DFT results

## hexagonal In1 Li2 Si1 in P6₃/mmc, hexagonal, pressure: 2 GPa
WC results
density of states within about 0.2 eV of the Fermi level: 0.475 states/eV per atom

## W2Mo in P-3m1
DFT-PBE results
density of states within about 0.2 eV of the Fermi level: 0.495 states/eV per atom
mean Fermi velocity: 7.931 10⁵ m/s

## tetragonal Al2 Nb1 Ru4 Ti1 in P4/mmm, tetragonal, +2% biaxial strain parallel to (001), zero out-of-plane strain
WC results
density of states within about 0.2 eV of the Fermi level: 0.660 states/eV per atom

## MoSi2-type AlAu₂ in I4/mmm, tetragonal
DFT-PBE results
density of states within about 0.2 eV of the Fermi level: 0.254 states/eV per atom
mean Fermi velocity: 11.75 10⁵ m/s

## rocksalt lutetium monosulfide in Fm-3m, cubic
PBE+D3(BJ) results
density of states within about 0.2 eV of the Fermi level: 0.401 states/eV per atom
mean Fermi velocity: 9.709 10⁵ m/s

## tetragonal Cu5 Ni4 Pt1 in P4/mmm, tetragonal
DFT (r2SCAN) results
remark: doubtful
density of states within about 0.2 eV of the Fermi level: 0.831 states/eV per atom
spin polarisation near the Fermi level: -59.60 %

## tetragonal Cu1 Gd1 Sb2 in P4/nmm, tetragonal, -1% isotropic strain within the (100) plane
DFT-PBE results
density of states within about 0.2 eV of the Fermi level: 0.369 states/eV per atom
spin polarisation near the Fermi level: -14.92 %
largest spin moment on one atom: 6.743 μB
energy relative to the unstrained cell: 1.705 meV/atom
mean in-plane stress, positive in tension: -1.089 GPa

## cubic lithium in Im-3m, cubic
DFT-PBE results
density of states within about 0.2 eV of the Fermi level: 0.480 states/eV per atom
mean Fermi velocity: 8.359 10⁵ m/s
shear modulus (Hill average): 4.44 GPa
Young's modulus (Hill average): 12.06 GPa
elastic constant C11: 15.20 GPa
elastic constant C12: 13.74 GPa
measured: shear modulus = 4.2 GPa (β (bcc, A2)), Young's modulus = 11.7 GPa (bcc), C11 = 13.4 GPa (single crystal), C12 = 11.44 GPa (bcc, single crystal, 298 K)

## tetragonal Cd1 O2 Zn1 in P4/mmm, tetragonal, +2.4% isotropic strain within the (100) plane
DFT-PBEsol results
density of states within about 0.2 eV of the Fermi level: 0.100 states/eV per atom
energy relative to the unstrained cell: 9.316 meV/atom
mean in-plane stress, positive in tension: 5.358 GPa

## trigonal Cd1 Cu2 Mg1 O4 in P3m1, trigonal
DFT-PBEsol results
density of states within about 0.2 eV of the Fermi level: 0.487 states/eV per atom
spin polarisation near the Fermi level: 38.04 %
largest spin moment on one atom: 0.233 μB

## hexagonal molybdenum mononitride in P6₃/mmc, hexagonal, -1.6% isotropic strain within the (0001) plane
DFT-PBE results
density of states within about 0.2 eV of the Fermi level: 0.393 states/eV per atom
energy relative to the unstrained cell: 11.86 meV/atom
mean in-plane stress, positive in tension: -11.83 GPa

## monoclinic Cr3 N5 Ta1 V1 in Cm, monoclinic, +3.6% strain along [010], no Poisson relaxation
SCAN results
density of states within about 0.2 eV of the Fermi level: 0.759 states/eV per atom
energy relative to the unstrained cell: 20.86 meV/atom
uniaxial stress, positive in tension: 20.59 GPa

## rhombohedral Co4 Cr1 Fe1 Ge2 in R-3m, rhombohedral, +2% isotropic strain within the (0001) plane
DFT-PBE results
remark: doubtful: the average over energy may be far from the value at the Fermi level itself, and can even change the other way
density of states within about 0.2 eV of the Fermi level: 0.387 states/eV per atom
spin polarisation near the Fermi level: 63.12 %

## AgInBi in Imm2, +1% uniaxial strain along [010]
DFT-PBE results
density of states within about 0.2 eV of the Fermi level: 0.430 states/eV per atom
mean Fermi velocity: 9.420 10⁵ m/s

## monoclinic Ge1 Si3 Zr4 in P2/m, monoclinic
DFT-PBEsol results
density of states within about 0.2 eV of the Fermi level: 0.404 states/eV per atom

## TaWSSe3 in P3m1, -2% uniaxial strain along [11-20]
vdW-DF-cx results
density of states within about 0.2 eV of the Fermi level: 0.437 states/eV per atom